Calculated properties

Compound & Symmetry & Case & Functional & Calculated width of the largest electronic gap close to EF [eV] & Calculated HOMO-LUMO gap [eV] & lab value \\
\hline
trigonal Ca2Al2Se5 & P-3m1 & - & LDA & 0.599 & 0.599 & - \\
Zn2STe & Cm & - & HSE06 & 1.236 & 1.236 & ZnS0.5Te0.5 (alloy): band gap = 2.36 eV \\
chalcopyrite cadmium tin phosphide & - & As incorporated on the P sublattice (AsP), 1 in 16 & r²SCAN+SOC & 0.722 & 0.722 & undoped CdSnP2 (chalcopyrite, I-42d): band gap = 1.17 eV (direct, lowest interband transition A) \\
LiNbO3-type zinc metatitanate & R3c & Pb incorporated on the Ti sublattice (PbTi), 1 in 8 & HSE06 & 3.842 & 3.842 & undoped ZnTiO3 (R-3): band gap = 3.1 eV \\
chalcopyrite AgGaS2 & I-42d & Zn substituting for Ag, 12.5% Zn & HSE06 & 1.969 & 0.000 & undoped AgGaS2 (I-42d): band gap = 2.7 eV (77 K, photoluminescence excitation) \\
tetragonal ordered Cd0.2Zn0.8O & I-4m2 & - & DD-r²SCANH & 2.358 & 2.358 & - \\
monoclinic Ac2MnNiO6 & C2/m & - & r²SCAN & 1.405 & 1.405 & - \\
tetragonal Ag3CuCl4 & I-42m & - & RS-DDH & 2.333 & 2.333 & - \\